DFT results

r2SCAN gives SnGa2ZnN4 (Pm) an electron effective mass m* of 0.11 m_0.

LDA predicts that ZrAl2SrO6 (R32) (remark: doubtful) has a directionally averaged hole effective mass (harmonic mean) of 1.144 m_0.

HSE06 gives ordered AgAl0.25Ga0.75Se2 (C2) a ⟨dNN⟩ (Se site, 4-fold coordination) of 2.542 Å.

LDA predicts that epsilon-FeSi has a V/N of 10.5 A^3/atom.

In experiments on TaBiO4 (phase not stated), the band gap is 2.7 eV. HSE06 predicts that TaBiO4 (P2/c) has a calculated energy band gap of 3.87 eV.

r2SCAN gives Ni3HoB2 (P6/mmm) (remark: not the ground state) a calculated energy band gap of 0.00 eV.

HSE06 gives AlAg7 (Fmmm) ([010], [100] shear strain component = +4.5%) an electronic density of states near the Fermi level (within about 0.2 eV) of 0.218 states/eV per atom, a strain energy per atom of 4.956 meV/atom and a stress in shear of 1.944 GPa.

r2SCAN gives CoPd4In3 (P2/m) (+1.6% biaxial strain in the (001) plane) a V/N of 16.7 A^3/atom.

PBEsol predicts that InRh2V2 (I4/mmm) has a calculated energy band gap of 0.00 eV.

PBEsol gives ZnIrBa2S6 (Fm-3m) a formation energy per atom of -0.87 eV atom⁻¹.

mTASK gives SnPb5Se6 (P-3m1) a calculated energy band gap of 1.16 eV.

M06-SX predicts that 1T-PtSe2 (P-3m1) (+1% uniaxial strain along [11-20]) has an electronic density of states near the Fermi level (within about 0.2 eV) of 0.044 states/eV per atom.

HSE06 predicts that Ga7N3As3Sb (Imm2) (+2% uniaxial strain along [100], other dimensions held) has a calculated energy band gap of 0.00 eV.

vdW-DF3-opt1 predicts that Zr2C3 (Cmcm) has an electronic density of states near the Fermi level (within about 0.2 eV) of 0.179 states/eV per atom.

DD-RSH-CAM predicts that C3H20N4O10 (Fmm2) (at 2 GPa) has a calculated direct gap Eg,dir of 10.07 eV.

r2SCAN gives bromoform (CHBr3) (P63) (remark: doubtful) an electron effective mass m* of 1.97 m_0.

PBEsol predicts that AuLi2Sb (F-43m) (-0.75% strain applied along the [110] axis) has an electronic density of states near the Fermi level (within about 0.2 eV) of 0.084 states/eV per atom, a strain energy per atom of 0.165 meV/atom and a uniaxial stress σ (positive in tension) of -0.367 GPa.

revTPSS predicts that RhPdAs (P-62m) (remark: doubtful: it includes the strain energy of another functional's geometry) has a formation energy per atom of -0.49 eV atom⁻¹.

PBEsol gives AuHf3N (Pm-3m) (+2% (110) biaxial strain, out-of-plane dimension fixed) an electronic density of states near the Fermi level (within about 0.2 eV) of 0.541 states/eV per atom, a strain energy per atom of 16.68 meV/atom and a mean in-plane stress σ∥ (positive = tensile) of 7.897 GPa.

PBEsol gives Ti3V3MoCo (Fmmm) a calculated energy band gap of 0.00 eV.

rVV10 gives CTe2 (P4_2/mnm) a V/N of 35.1 A^3/atom.

MACE-MPA-0 (machine-learned potential) gives Co2Pd3Fe (Pmm2) a Hill shear modulus of 68.44 GPa, an E_Hill of 181.3 GPa, a Poisson's ratio (Voigt–Reuss–Hill average) of 0.325, a polycrystalline longitudinal elastic wave velocity vl of 5.136 km/s, an aggregate shear-wave velocity VS of 2.616 km/s and a θD from elastic constants of 365.3 K.

rMS-RPBEl gives TiV2S4Se2 (P3m1) a magnetic moment of 0.21 Bohr magnetons per atom.

r2SCAN gives RuLiO3 (R-3) a lattice constant a of 5.164 Å, a lattice constant c of 13.67 Å, a density ρ of 4.923 g/cm³ and a ⟨dNN⟩ of 1.963 Å.

PBEsol predicts that In2CuCoNi2 (P3m1) ((0001) plane strained biaxially by +1.5%) has a strain component in the direction normal to (0001) of -0.851 %.

As measured, unstrained AlAgTe2 (I-42d) has a band gap of 2.3 eV. PBEsol predicts that AlAgTe2 (I-42d) ((100) plane strained biaxially by +3%) has a calculated energy band gap of 0.99 eV.

PET-OMat-S (machine-learned potential) gives ordered Ga0.5In0.5As0.75Sb0.25 (P3m1) a bulk modulus of 48 GPa.

PET-MAD-S 1.6+D3(BJ) (machine-learned potential) gives IrSeF (P3m1) (remark: without LO-TO splitting) a highest optical phonon frequency at Γ of 303 1/cm.

SevenNet-0 (machine-learned potential) predicts that Pd8AgAu (P2/m) has a bulk modulus of 156 GPa.

r2SCAN gives Cu3AsS4 (P-43m) ((001) plane strained biaxially by -1.6%) an electronic density of states near the Fermi level (within about 0.2 eV) of 0.254 states/eV per atom, a strain energy per atom of 3.126 meV/atom and a mean in-plane stress σ∥ (positive = tensile) of -1.495 GPa.

When C4H5N3O2 (P1) is measured, a = 3.898, b = 5.723, c = 6.267 Å (single crystal, 104.8 K, single-crystal X-ray diffraction, on the paper's own axes). r2SCAN+D3(BJ) predicts that C4H5N3O2 (P1) has a lattice parameter b of 5.653 Å, a lattice constant c of 6.062 Å, a density ρ of 1.624 g/cm³, a ⟨dNN⟩ of 1.171 Å, a shortest H nearest-neighbour distance of 1.079 Å and a distance from hydrogen to the furthest atom in its first coordination sphere of 1.088 Å.

optB88-vdW predicts that Sc4BiTe3 (Pmmm) (remark: doubtful: it includes the strain energy of another functional's geometry) has a formation energy per atom of -1.07 eV atom⁻¹.